{"compound": "Ti2HfPb3O9", "space_group": "P4mm, tetragonal", "method": "PBEsol", "ρ_calc [g/cm3]": 8.893, "mean NN distance [angstrom]": 2.047, "a-axis lattice constant [angstrom]": 3.959, "unit cell dimension c [angstrom]": 12.39, "mean distance d_avg of the 5 nearest atoms from the Hf site [angstrom]": 2.013}
{"compound": "Hf2Co", "space_group": "Fm-3m, cubic", "method": "RPBE", "softest optical mode frequency at q = 0 (negative if unstable) [cm^-1]": 152.2}
{"compound": "HfZr2TiO8", "space_group": "I-42m", "system": "+1.6% uniaxial strain along [001]", "method": "PBE", "calculated E_g [eV]": 3.45}
{"compound": "ω-niobium", "space_group": "P6/mmm, hexagonal", "method": "GFN1-xTB (tight binding)", "elastic stiffness constant C11 [GPa]": 88.67, "elastic stiffness constant C12 [GPa]": 96.38, "elastic stiffness constant C13 [GPa]": 49.32, "elastic stiffness constant C33 [GPa]": 256.8, "elastic stiffness constant C44 [GPa]": -16.95}
{"compound": "Ag2CuSn", "space_group": "Pm", "method": "PET-MAD-S 1.6 (machine-learned potential)", "ΔH_f [eV/atom]": 0.08}
{"compound": "HZO (HfZrO4)", "space_group": "Pmmn, orthorhombic", "system": "+2% uniaxial strain along [010]", "method": "PBEsol", "volume [Å³ per atom]": 11.1}
{"compound": "La4HfZr2O12", "space_group": "R-3", "system": "+2% uniaxial strain along [11-20], other dimensions held", "method": "PBE", "calculated E_g [eV]": 3.94}
{"compound": "vanadium sesquioxide (V2O3)", "space_group": "R-3m, rhombohedral", "system": "+0.8% biaxial strain in the (0001) plane", "method": "PBEsol", "volume [Å³ per atom]": 18.2, "experiment": "unstrained V2O3 (R-3c): volume 9.88 Å³/atom (diffraction)"}
{"compound": "GaAlAs2", "space_group": "Pmc2_1, orthorhombic", "method": "HSE06", "remark": "doubtful: it includes the strain energy of another functional's geometry", "ΔE vs. Pm order [meV per atom]": 0.660}
{"compound": "tin dioxide (SnO2)", "system": "2D slab", "method": "HSE06", "electron affinity χ [eV]": 5.52}
{"compound": "SnInCuO4", "space_group": "Pmc2_1, orthorhombic", "method": "MACE-MPA-0 (machine-learned potential)", "remark": "without LO-TO splitting", "highest-frequency Γ mode without LO–TO splitting [cm^-1]": 551}
{"compound": "Cd3Na2Se4", "space_group": "P-43m, cubic", "method": "optB88-vdW", "ΔH_f [eV/atom]": -0.74}